DFT results

When monoclinic NbS5Te3V2W [Pm] is calculated with SCAN+rVV10, the cell volume per atom is 21.5 Å^3/atom.
We ran HSEsol on the (001) surface of TiAl2 [Pmmn] (8.4 Å film) and found that its workfunction is 4.69 eV.
When a neutral vacant Mg site (VMg) in cubic Mg6NiO8 [Fm-3m] (30-atom supercell) is calculated with r2SCAN+rVV10, the computed largest gap near E_F is 1.417 eV and the computed HOMO-LUMO gap is 0.000 eV.
When a neutral vacant Nb site (VNb) (site 2 of 5) in tetragonal AlNb14Ti [P4/mmm] (32-atom supercell) is calculated with r2SCAN meta-GGA, the mean outward NN displacement Δr around the defect is -0.174 Å and the max. displacement of host atoms is 0.247 Å.
We ran r2SCAN meta-GGA on hexagonal Al5Mn(10-10) surface [P-62m] (d_slab = 16.2 Å) and found that its computed energy band gap is 0.00 eV.
When orthorhombic Mo6Nb5Ti(0 0 1) surface [Immm] (d_slab = 13.5 Å) is calculated with HSE06 hybrid DFT (remark: doubtful: it includes the strain energy of another functional's geometry), the γ_surf is 2.79 J m-2.
We ran HSE06 hybrid DFT on Sn2As2Se5 [P-3m1] and found that its computed largest gap near E_F is 0.321 eV and its computed HOMO-LUMO gap is 0.321 eV.
When Cd incorporated on the Al sublattice (CdAl) (site 1 of 2) in orthorhombic Al4Cu2NiRu [Amm2] (1/16 substitution) is calculated with r2SCAN meta-GGA, the substitution energy E_sub is 1.53 eV.
When tetragonal CoRh2Ru(1 1 0) surface [P4/mmm] (d_slab = 7.5 Å) is calculated with DFT-LDA, the DOS near E_F (about ±0.2 eV) is 1.484 states/eV per atom, the spin polarization near the Fermi level is -22.78 % and the maximum atom-resolved spin moment is 1.540 μ_B.
We ran r2SCAN meta-GGA on the (100) surface of NaMg2AlSe4 [I-42m] (9.4 Å film) and found that its ionisation energy is 5.81 eV.
When a neutral Pd vacancy in TmPd2In [Fm-3m] (32-atom cell, from the pure elements) is calculated with GGA-PBEsol (remark: doubtful), the formation enthalpy is 0.96 eV.
We ran r2SCAN meta-GGA on a (0 1 0) slab of brookite (O2Ti) (d_slab = 9.2 Å) and found that its ionisation energy is 8.25 eV. In experiments on O2Ti (phase not stated), the ionisation energy is 7.3 eV.
When a freestanding sheet of monoclinic Ga4In2S3Te3 [Cm] (2L) is calculated with vdW-DF-cx (remark: doubtful), the ionisation energy is 5.47 eV.
When the (010) surface of Na2CuF4 [P21/c] (9.2 Å film) is calculated with DFT-LDA, the net magnetic moment μ is 0.14 μB per atom.
When tetragonal BiIn3Te4 [I4/mmm] is calculated with r2SCAN+SOC, the DOS near E_F (about ±0.4 eV) is 0.446 states/eV per atom.
When In incorporated on the Mo sublattice (InMo) in CGaMo2 MAX phase [P6_3/mmc] (1/16 substitution) is calculated with HSE06 hybrid DFT, the DOS near E_F (about ±0.4 eV) is 0.430 states/eV per atom.
When monoclinic Nb4Pt [C2/m] is calculated with SevenNet-0 (machine-learned potential), the bulk modulus B is 173 GPa.
We ran HSE06 hybrid DFT on O incorporated on the N sublattice (ON) in η-N2Ti3 (1/14 substitution) and found that its DOS near E_F (about ±0.4 eV) is 0.313 states/eV per atom.
When a neutral vacant Ge site (VGe) in orthorhombic Ge2Ni5 [Cccm] (28-site supercell, μ_Ni at the Ni-rich limit) is calculated with vdW-DF2 (remark: doubtful: it includes the strain energy of another functional's geometry), the formation enthalpy is 0.40 eV.
We ran SCAN+rVV10 on monoclinic AgAu3Ca2S8Si2 [P2] (remark: doubtful: it includes the strain energy of another functional's geometry) and found that its E_mix (ref. CaAu2SiS4 and CaAg2SiS4, both I222) is 9.144 meV atom⁻¹.
When the (010) surface of CaMg5Se6 [C2/m] (11.7 Å film) is calculated with HISS+SOC, the electron affinity is 3.66 eV.
We ran TASK on Ag substituting for Mo in TiV2Mo [F-43m] (12.5% Ag) and found that its DOS near E_F (about ±0.4 eV) is 1.362 states/eV per atom.
When trigonal AuBiCuSn [P3m1] is calculated with GGA-PBEsol (remark: doubtful), the average electron speed at the Fermi level is 8.047 10⁵ m/s.
We ran SG4 on Ni2Ge [P63/mmc] and found that its DOS near E_F (about ±0.4 eV) is 0.578 states/eV per atom.
We ran HLE16 on rhombohedral BeCs4P2(10-10) surface [R-3m] (d_slab = 5.2 Å) and found that its electron affinity is 1.45 eV.
When monoclinic As5LaY4(1 0 0) surface [C2/m] (d_slab = 11.9 Å) is calculated with GGA-PBEsol, the computed energy band gap is 0.00 eV.
We ran HSE06 hybrid DFT on the (100) surface of Cd3Hg2S3Se2 [C2] (14.1 Å film) and found that its electron affinity is 4.81 eV.
When Ba2SiGeTe6 [P1] is calculated with HSEsol (remark: doubtful: it includes the strain energy of another functional's geometry), the E_mix (ref. BaSiTe3 and BaGeTe3, both P-1) is -2.053 meV atom⁻¹.
When a freestanding sheet of monoclinic CoMnO4 [C2/m] (2L) is calculated with HSE06+D3(BJ), the maximum atom-resolved spin moment is 2.802 μ_B.
When the (100) surface of YSc2Sb3 [I4/mmm] (8.4 Å film) is calculated with r2SCAN meta-GGA, the average nearest-neighbour interatomic distance is 2.918 Å, the film thickness measured between the outermost atomic centers is 6.785 Å and the shortest nearest-neighbor distance is 2.834 Å.
When monoclinic CMoN5NbW4 [Pm] is calculated with PET-MAD-S 1.6 (machine-learned potential), the S-wave velocity of the polycrystalline material is 3.098 km/s and the Debye characteristic temperature from elastic data is 474.0 K.
We ran HISS+SOC on a sheet of W2Mo3S10 [Cm] (2 layers) and found that its computed direct band gap is 2.053 eV. When Mo0.6W0.4S2 (alloy, P63/mmc) is measured, the optical gap is 1.83 eV (film, 5.2 nm, A exciton peak in optical transmission).